r2SCAN predicts that HgInGa4Te8 (P-42m, #111) has a volume of 33.0 A^3/atom. SevenNet-0 (machine-learned potential) predicts that In5Ga3As8 (C2/m) has a volume of 22.0 A^3/atom. PET-OMAD-S (machine-learned potential) gives ordered RbO4I0.5Br0.5 (I-4m2, #119) (7.5 GPa) a volume of 15.9 A^3/atom. mBEEF predicts that MoB (I41/amd) (-1.5% uniaxial strain along [001]) has a volume of 10.1 A^3/atom. When unstrained MoB (I41/amd) is measured, the volume is 10.23 Å³/atom (diffraction). LDA gives CsCl-type TiAu (5 GPa) a volume of 15.8 A^3/atom. Experiment gives TiAu (Pm-3m) at ambient pressure a volume of 17.23 Å³/atom (diffraction). MACE-MPA-0 (machine-learned potential) predicts that Sc4RhCu3 (P4/mmm, #123) has a volume of 17.2 A^3/atom. HSE06 predicts that Y2Mn2Ga2B (C2/m, #12) (under biaxial strain of -1% in the (100) plane) has a volume of 16.4 A^3/atom. MS-PBEl predicts that Au3Al5 (Pmmm, #47) has a volume of 16.2 A^3/atom. TM gives Al6In2N (Fm-3m) a volume of 16.3 A^3/atom. PBEsol predicts that TiAu8 (I4/mmm, #139) has a volume of 16.8 A^3/atom. r2SCAN gives Cd2SnPbPAs3 (P1, #1) (under biaxial strain of +3% in the (001) plane) a volume of 29.1 A^3/atom. CHGNet 0.3.0 (machine-learned potential) predicts that face-centered cubic Ta has a volume of 18.8 A^3/atom. In the lab, Ta (P-421m) shows a volume of 18.44 Å³/atom (295 K, diffraction).